{"compound": "spinel magnesium thiochromite", "method": "MACE-MPA-0 (machine-learned potential)", "softest optical mode frequency at q = 0 (negative if unstable) [cm^-1]": 117.5}
{"compound": "CoPtPdNi", "space_group": "Pm", "method": "PET-OMat-S (machine-learned potential)", "enthalpy of formation [eV/atom]": 0.0}
{"compound": "Cr5P4I4", "space_group": "P3m1", "system": "(0001) in-plane biaxial strain of +3%", "method": "revPBE", "magnetic moment per atom [μB/atom]": 1.0}
{"compound": "bismuth telluride", "space_group": "C2/c", "expt.": "Bi2Te3 (tellurobismuthite, R-3m): density = 7.65 g/cm³", "method": "DFT-PBEsol", "mass density [g/cm³]": 8.044, "mean nearest-neighbour distance [angstrom]": 2.990, "length of lattice vector a [angstrom]": 11.38, "b-axis lattice constant [angstrom]": 7.886, "c lattice constant [angstrom]": 7.756, "angle β between the conventional lattice vectors a and c [degrees]": 108.2}
{"compound": "HfSn3O8", "space_group": "Pmmm", "method": "DFT-PBEsol", "length of lattice vector a [angstrom]": 3.545, "b-axis lattice constant [angstrom]": 5.075, "c lattice constant [angstrom]": 7.266, "mass density [g/cm³]": 8.418, "mean nearest-neighbour distance [angstrom]": 2.183}
{"compound": "In3AlNSb3", "space_group": "Pmm2", "system": "(001) in-plane biaxial strain of -1%", "method": "PET-OMat-S (machine-learned potential)", "total energy per atom referenced to zero strain [meV/atom]": 1.095, "mean biaxial stress (tension positive) [GPa]": -0.596}
{"compound": "In3Ga2AlN6", "space_group": "P3m1", "system": "+4.5% shear, axes [11-20] and [1-100]", "method": "DFT-PBEsol", "mean nearest-neighbour distance [angstrom]": 1.988, "minimum distance from N to its nearest neighbors [angstrom]": 1.868, "longest N bond length in the first coordination shell [angstrom]": 2.180}
{"compound": "niobium", "system": "at 10 gigapascals", "expt.": "Nb (Im-3m) at ambient pressure: volume = 18.07 Å³/atom (diffraction)", "method": "DFT-PBEsol", "mean atomic volume [Å3/atom]": 17}
{"compound": "WMoS2Te2", "space_group": "P-6m2", "system": "at 2 gigapascals", "method": "PBE+D3(BJ)", "mean atomic volume [Å3/atom]": 20}
{"compound": "2H-CuAlO2", "space_group": "P63/mmc", "expt.": "CuAlO2 (delafossite, R-3m): highest zone-centre phonon = 767 cm⁻¹ (powder, Raman spectroscopy)", "method": "rigid-ion Morse (force field)", "remark": "without LO-TO splitting", "ω_max(Γ) [cm^-1]": 979}
{"compound": "indium vanadate", "space_group": "Cmmm", "method": "DFT-r2SCAN", "enthalpy of formation [eV/atom]": -2.1}
{"compound": "K3Cu3As2", "space_group": "R-3m", "system": "(0001) in-plane biaxial strain of +3%", "method": "DFT-r2SCAN", "length of lattice vector a [angstrom]": 5.916, "c lattice constant [angstrom]": 20.09, "mass density [g/cm³]": 3.746, "mean nearest-neighbour distance [angstrom]": 2.759, "minimum distance from K to its nearest neighbors [angstrom]": 3.320, "longest K bond length in the first coordination shell [angstrom]": 3.840}
{"compound": "silicon carbide", "space_group": "R3m", "expt.": "SiC (2H wurtzite, P63mc): density = 3.2 g/cm³ (single crystal, X-ray density, X-ray diffraction)", "method": "DFT-PBEsol", "length of lattice vector a [angstrom]": 2.860, "c lattice constant [angstrom]": 35.53, "mass density [g/cm³]": 3.174, "mean nearest-neighbour distance [angstrom]": 1.813, "minimum nearest-neighbour distance for Si [angstrom]": 1.808}
{"compound": "ZrWS4", "space_group": "P-6m2", "method": "vdW-DF", "mean atomic volume [Å3/atom]": 22}
{"compound": "CuInO2", "space_group": "Pna21", "system": "at 8 GPa", "method": "PBE+D4", "H − H(P4mm) [meV/atom]": -113.4}
{"compound": "SnO2", "space_group": "P3221", "expt.": "SnO2 (P42/mnm): bulk modulus = 205 GPa", "method": "SevenNet-0 (machine-learned potential)", "K_0 [GPa]": 19}
{"compound": "PbSnTe2", "space_group": "P4/mmm", "method": "DFT-r2SCAN", "enthalpy of formation [eV/atom]": -0.4}
{"compound": "In3GaS4", "space_group": "I-42m", "method": "DFT-PBEsol", "mean atomic volume [Å3/atom]": 23}
{"compound": "Ge4Si", "space_group": "I-4m2", "method": "PET-OMat-S (machine-learned potential)", "remark": "without LO-TO splitting", "ω_max(Γ) [cm^-1]": 386}
{"compound": "tantalum disulfide", "system": "atomically thin sheet", "method": "DFT-PBEsol", "softest optical mode frequency at q = 0 (negative if unstable) [cm^-1]": 226.0}
{"compound": "KTiOSe", "space_group": "Pmm2", "system": "+1.5% (100) biaxial strain, out-of-plane dimension fixed", "method": "SCAN", "magnetic moment per atom [μB/atom]": 0.2}
{"compound": "LiC12", "space_group": "P6/mmm", "system": "+2.4% uniaxial strain along [1-100], other dimensions held", "method": "PBE+D3(BJ)", "mean nearest-neighbour distance [angstrom]": 1.504, "minimum distance from Li to its nearest neighbors [angstrom]": 2.336, "longest Li bond length in the first coordination shell [angstrom]": 2.354}
{"compound": "Al4PAs3", "space_group": "Cm", "method": "PET-MAD-S 1.6 (machine-learned potential)", "G_H [GPa]": 41.69, "E_Hill [GPa]": 104.4, "Poisson's ratio (Hill)": 0.253, "estimated Vickers hardness (empirical correlation) [GPa]": 6.295, "isotropic aggregate V_P [km s⁻¹]": 6.102, "shear sound speed (polycrystalline) [km s⁻¹]": 3.510}
{"compound": "antimony trifluoride", "space_group": "Pm-3m", "expt.": "SbF3 (Ama2): optical gap = 4.3 eV (UV-vis-NIR absorption edge)", "method": "DFT-PBE", "calculated E_gap [eV]": 1.6}